[r2SCAN + spin-orbit coupling] lanthanum ammonium sulfate (P21/m, No. 11), hole-type charge carriers (remark: The holes are so heavy that they may hop rather than move in bands, which the calculation assumes): maximum S²σ/τ at 300 K = 7.6 ×10¹⁰ W/(m K² s)
[r2SCAN + spin-orbit coupling] Fe2CoNiN (P4/mmm): magnetic anisotropy constant K = -0.098 MJ/m³, anisotropy energy E_ani = -0.011 meV per magnetic atom
[r2SCAN with HSE06 band edges] barium tetragermanate (P321, No. 150), Ge-site As (As_Ge), 6g site at (0.15, 0.66, 0.59), under growth conditions most favorable to the defect (remark: The perfect crystal gains by a distortion that a defect or a carrier set off in another calculation, so it is probably unstable at 0 K, and these numbers are for the undistorted form): E_form at the VBM (q = 0) = 1.64 eV
[r²SCAN] Al5Co2Ti (I4/mmm, No. 139) (remark: metallic, and in good metals electrons carry most of the heat): longitudinal acoustic velocity = 7.77 km/s, shear wave velocity = 4.72 km/s, Debye velocity = 5.22 km/s, Debye temperature θD = 652 K, glass limit of κ_lat = 1.7 W/(m K)
[r2SCAN with HSE06 band edges] cubic zirconium oxide sulfide, Zr-site Fe (Fe_Zr): (+3/+2) CTL above the VBM = 0.07 eV
[r²SCAN] In5S8 (F-43m, No. 216): G = 13.0 GPa, Young's modulus of elasticity = 36.1 GPa, universal elastic anisotropy (AU) = 0.25
[r2SCAN+rVV10 with HSE06 band edges] BaBi2O4 (C2/m, No. 12), Ba-site La (La_Ba), optimal growth conditions for forming the defect (remark: further charges may be stable): E_form at the VBM (q = +1) = -2.09 eV, E_form at the VBM (q = 0) = 1.60 eV
[r2SCAN+rVV10] orthorhombic GdScO3(110)/orthorhombic Si2N2O(100) interface: work of separation W_sep = 3.21 J/m², potential step due to the interface dipole = -2.20 eV
[r²SCAN] SrPtIn4 (Cmcm): Vzz(Pt) = 4.33 ×10²¹ V/m², electric field gradient asymmetry η at the platinum nucleus = 0.23
[r²SCAN] F2O3Pt2 (P-1, No. 2): elastic tensor component C26 = 3.1 GPa, elastic tensor component C36 = -10.9 GPa
[r2SCAN + spin-orbit coupling] Ni4Pd3V (I4/mmm, No. 139): Ni orbital magnetic moment (spin quantization axis along c) = 0.023 μ_B, orbital moment of Ni for a-axis magnetisation = 0.023 μ_B
[r2SCAN+rVV10] copper indium ditelluride (Pmn21, No. 31): Te rms displacement from equilibrium along a, ⟨u_a²⟩^(1/2), at 298 K = 0.119 angstrom, b-axis RMS displacement of Te at 298 K = 0.115 angstrom, rms displacement of Te along c at 298 K = 0.120 angstrom
[HSE06 + spin-orbit coupling] Ba3Sn2 (P43212): intrinsic Seebeck coefficient at 300 K with DOS scattering = -699 μV K⁻¹
[r2SCAN with HSE06 band edges] Li4O5Se (C2/c, No. 15), O interstitial (O_i) (remark: further charges may be stable): zero-phonon line for hole capture in charge state -2 = 2.95 eV
[r²SCAN] AuNb2Rh (P4/mmm, No. 123): Vzz(Au) = -8.17 ×10²¹ V/m², electric field gradient asymmetry η at the gold nucleus = 0.00, modulus of the gold nuclear quadrupole coupling e²Qq/h = 108 MHz, highest nuclear quadrupole resonance frequency of gold = 54.0 MHz
[r2SCAN + spin-orbit coupling] Ba3O9Sc2Te (P63mc, No. 186), conduction-band electrons: Seebeck coefficient S at T = 300 K and doping concentration 1e+21 cm⁻³ = -26 μV K⁻¹
[r2SCAN+rVV10 with HSE06 band edges] Fm-3m PbTe(110) on P63/mmc MnTe(11-20) (remark: this method missed its lab check): VBM of PbTe relative to MnTe = -0.23 eV, CBM of PbTe relative to MnTe = -1.09 eV
[r²SCAN] α-quartz silicon(IV) oxide, N-vacancy pair (N_O–V_O) (remark: N_O–v_O(+1) is lower with its parts further apart): binding energy of the complex for (N_O–V_O)^{+1} from N_O^{0} + V_O^{+1} (positive = bound) = 2.22 eV
[r2SCAN + spin-orbit coupling] CoGaRuY2 (Imm2, No. 44): magnetic anisotropy constant K = 0.12 MJ/m³, anisotropy energy E_ani = 0.074 meV per magnetic atom
[r²SCAN] Ni3Te2 (P21/m, No. 11): lowest bulk plasmon energy = 17.21 eV
[r2SCAN+rVV10 shifted to the HSE06 gap] KNpS2 (R-3m, No. 166): n at 589 nm = 2.35
[r²SCAN] As0.17Sb0.24Te0.08Se0.51 glass (remark: a learned potential made the glass): static relative permittivity = 19.190
[r²SCAN] Mg3AgAu (C2/m), 197Au Mössbauer spectrum: quadrupolar splitting for Au = 0.23 mm/s, Vzz(Au) = 2.13 ×10²¹ V/m², electric field gradient asymmetry η at the gold nucleus = 0.41
[r2SCAN + spin-orbit coupling] N2S2Sn (C2/m, No. 12): thermoelectric power of the undoped crystal along its lowest-resistivity direction at 900 K = -420 μV K⁻¹, Seebeck coefficient S of the undoped material at 900 K along the axis of second-highest conductivity = -442 μV K⁻¹, intrinsic thermopower along the third most conductive direction at 900 K = -367 μV K⁻¹
[r2SCAN with HSE06 band edges] Ba2HfTiO6 (P4mm), Hf on Ti's site, in the growth that favours it most: energy of defect formation with the Fermi level at the gap centre = 0.23 eV
[HSE] Cl9CuPb2Rb3 (P-3m1, No. 164): calculated electronic band gap = 1.1 eV
[MS2] Li2O (Fm-3m): shear modulus of a randomly oriented polycrystal = 74.9 GPa, orientation-averaged Young's modulus = 175 GPa, orientation-averaged Poisson's ratio = 0.170, C11 = 220 GPa, C12 = 22.9 GPa, C13 = 22.9 GPa; vs experiment: Young's modulus = 140 GPa (ceramic), C11 = 202 GPa (300 K, inelastic neutron scattering), C12 = 21.5 GPa (300 K, inelastic neutron scattering)
[r²SCAN] Ag2B2Se3S (C2): Ag rms displacement from equilibrium along a, ⟨u_a²⟩^(1/2), at 298 K = 0.163 angstrom, b-axis RMS displacement of Ag at 298 K = 0.136 angstrom, rms displacement of Ag along c at 298 K = 0.152 angstrom, B rms displacement from equilibrium along a, ⟨u_a²⟩^(1/2), at 298 K = 0.092 angstrom, b-axis RMS displacement of B at 298 K = 0.093 angstrom, rms displacement of B along c at 298 K = 0.092 angstrom
[r2SCAN + spin-orbit coupling] Ba2MgO6U (Fm-3m, No. 225) (remark: The undoped crystal's own electrons and holes change the coefficient by 10 μV/K or more up to 10¹⁸ per cm³ at 900 K, and the second set's often at heavier doping and lower temperature too. Those values hang on the gap, and on giving electrons and holes the same relaxation time. r2SCAN usually makes a gap too narrow. HSE06 gives these bands a gap of 3.63 eV; The electrons are so heavy that they may hop rather than move in bands, which the calculation assumes): intrinsic Seebeck coefficient at 900 K with DOS scattering = 1229 μV K⁻¹
[r²SCAN] ScAuZn (Immm): energy above hull (E_hull) = 34 meV atom⁻¹
[HSE] m-hafnium(IV) oxide, H-O pair (H_i–O_i): metastable (+3/+2) CTL above the VBM = 0.77 eV, metastable (+3/+2) CTL below the CBM = 4.95 eV, metastable (+2/+1) CTL above the VBM = 0.57 eV, metastable (+2/+1) CTL below the CBM = 5.15 eV, metastable (+1/0) CTL above the VBM = 2.52 eV, metastable (+1/0) CTL below the CBM = 3.20 eV
[r2SCAN with HSE06 band edges] Ni on InGaAs2(001) (remark: this method failed a lab check: a barrier's change between two contacts on one III–V crystal; this method failed a lab check: a barrier's change between two nitrides or other such compounds on Si or Ge): n-type barrier height = 0.09 eV